Simulation summary

ordered Sn0.5Ge0.5 in F-43m, cubic; r2SCAN; average volume per atom 29 A^3/atom
gallium aluminum arsenide Ga2AlAs3 in P3m1, trigonal; r2SCAN; average volume per atom 23 A^3/atom
Tm in P63/mmc, hexagonal; PET-OMat-S (machine-learned potential); lowest zone-center optical phonon frequency (negative if imaginary) 64.60 1/cm
B2FeN3 in R32, rhombohedral, -0.8% (0001) biaxial strain; rev-vdW-DF2; average volume per atom 9 A^3/atom
GaPO4 in I-4; PW91; average volume per atom 15 A^3/atom; vs measured: GaPO4 (P3121): volume 12.60 Å³/atom (173 K, diffraction)
Fe2CoNiB4 in Pm, -1.5% biaxial strain in the (100) plane; PBEsol; net spin moment 0.1 μB per atom
Al3As2Sb in P3m1, trigonal; PBE+SOC; CBM effective mass 0.10 m0
ordered Ge0.1Si0.9 in I-4, tetragonal; GFN1-xTB (tight binding) (remark: doubtful); CBM effective mass 0.37 m0
sodium iron fluoride NaFeF3 in Cmcm, orthorhombic, +0.5% (010) biaxial strain; PBE; average volume per atom 12 A^3/atom; vs measured: unstrained NaFeF3 (Cmcm): volume 11.95 Å³/atom (300 K, diffraction)
Mn2NiCuSb2 in R3m; PBE; net spin moment 1.5 μB per atom
hexagonal diamond Si in P63/mmc, hexagonal; modified Tersoff (force field); lowest zone-center optical phonon frequency (negative if imaginary) 192.6 1/cm
ordered WReS0.5Se3.5 in P3m1, trigonal; rev-vdW-DF2 (remark: doubtful); average DOS within approximately ±0.4 eV of the Fermi level 0.440 states/eV per atom
In4Se3S in P3m1; SevenNet-0+D3(BJ) (machine-learned potential); formation enthalpy -0.5 eV per atom
ordered MoS1.5Se0.5 in P3m1, trigonal; PBE; calculated E_g 0.7 eV; vs measured: MoS1.5Se0.5 (alloy, P63/mmc): optical gap 1.79 eV (1 layer, photoluminescence)
ZrN in P63/mmc, -1.5% biaxial strain in the (11-20) plane, other dimensions held; PET-MAD-S 1.6 (machine-learned potential); energy relative to the unstrained structure 10.66 meV/atom; direction-averaged in-plane stress σ_ip (positive for tension) -9.768 GPa
cobalt copper telluride CoCuTe4 in P21/c, monoclinic, +1.5% (001) biaxial strain; PBEsol; a-axis lattice constant 6.504 Å; unit-cell edge length b 6.419 Å; cell length c 6.266 Å; D_calc 8.038 g/cc; ⟨d_NN⟩ 2.564 Å; d_min(Cu–first shell) 2.630 Å
SiGe in P3m1; GFN1-xTB (tight binding) (remark: without LO-TO splitting); highest optical phonon frequency at Γ 435 1/cm; vs measured: Si0.5Ge0.5 (diamond-type random alloy, Fd-3m): highest zone-centre phonon 490 cm⁻¹ (film, 300 K, Raman scattering)
CaCo2ZrO6 in R32; PBEsol; formation enthalpy -2.1 eV per atom
strontium nickel molybdenum sulfide Sr2NiMoS6 in Fm-3m, cubic; LDA (remark: doubtful: it includes the strain energy of another functional's geometry); formation enthalpy -1.0 eV per atom
bismuth iron oxide BiFeO3 in R3c, rhombohedral; LDA; net spin moment 0.5 μB per atom; vs measured: BiFeO3 (perovskite): saturation moment per atom 0.01 μB (in a saturating field, 5 K, weak ferromagnetism of canted antiferromagnet, epitaxial film, SQUID magnetometry)
ordered In0.5Ga0.5As in Cm, monoclinic; PET-OMat-S+D3(BJ) (machine-learned potential); average volume per atom 26 A^3/atom
Cr-Co-Al compound CrCo2Al in Fm-3m, cubic, +1.6% (001) biaxial strain; PBEsol; average DOS within approximately ±0.2 eV of the Fermi level 0.978 states/eV per atom; Fermi-surface average of v_F 1.247 10⁵ m/s; spin polarization near the Fermi level 99.28 %; maximum spin magnetic moment on a single atom 1.526 μ_B; energy relative to the unstrained structure 4.173 meV/atom; direction-averaged in-plane stress σ_ip (positive for tension) 3.611 GPa
RuIrSi4 in P4/mmm, +2% biaxial strain in the (110) plane; PBE; a-axis lattice constant 3.877 Å; cell length c 6.207 Å; D_calc 7.229 g/cc; ⟨d_NN⟩ 2.478 Å; d_min(Ru–first shell) 2.475 Å; distance from ruthenium to the furthest atom in its first coordination sphere 2.475 Å
hafnium tin oxide HfSn3O8 in P-4m2, tetragonal; HSE06+D3(BJ)-ATM; calculated E_g 2.5 eV
indium gallium aluminum phosphide In2Ga2Al3P7 in I-4m2, tetragonal, uniaxial strain ∥ [001]: -3%; PBEsol; directional harmonic mean hole mass ⟨1/m_h*⟩⁻¹ 0.388 m0; energy relative to the unstrained structure 4.548 meV/atom; uniaxial stress (tension positive) -2.134 GPa
magnesium titanium tin oxide Mg2TiSn3O10 in Cm, monoclinic, +2.25% (001) biaxial strain, out-of-plane dimension fixed; LDA (remark: doubtful); directional harmonic mean hole mass ⟨1/m_h*⟩⁻¹ 2.931 m0; energy relative to the unstrained structure 13.73 meV/atom
NbO4Sb in Cmmm, orthorhombic; GW (G0W0 from PBEsol); calculated E_g 0.9 eV; vs measured: NbO4Sb (Pna21): band gap 3.1 eV (powder, diffuse reflectance)
Cl2In2P2Zn in R3m, rhombohedral; rev-vdW-DF2; average DOS within approximately ±0.4 eV of the Fermi level 0.361 states/eV per atom
AsGa3NP in P3m1, trigonal; PET-MAD-S 1.6 (machine-learned potential); average volume per atom 18 A^3/atom
Li3AlH6 in R-3, +1% uniaxial strain along [0001]; PBEsol (remark: without LO-TO splitting); highest optical phonon frequency at Γ 1621 1/cm; vs measured: unstrained Li3AlH6 (R-3): highest zone-centre phonon 1604 cm⁻¹ (Raman)
CuFeOTe in P4/nmm, +1.2% biaxial strain in the (001) plane; rev-vdW-DF2; average DOS within approximately ±0.2 eV of the Fermi level 0.934 states/eV per atom; spin polarization near the Fermi level -55.12 %; maximum spin magnetic moment on a single atom 3.174 μ_B; energy relative to the unstrained structure 3.124 meV/atom; direction-averaged in-plane stress σ_ip (positive for tension) 2.190 GPa
ordered Mg0.1Cd0.1Zn0.8O in P3m1, trigonal; PBE0@PBE; calculated smallest direct gap 2.494 eV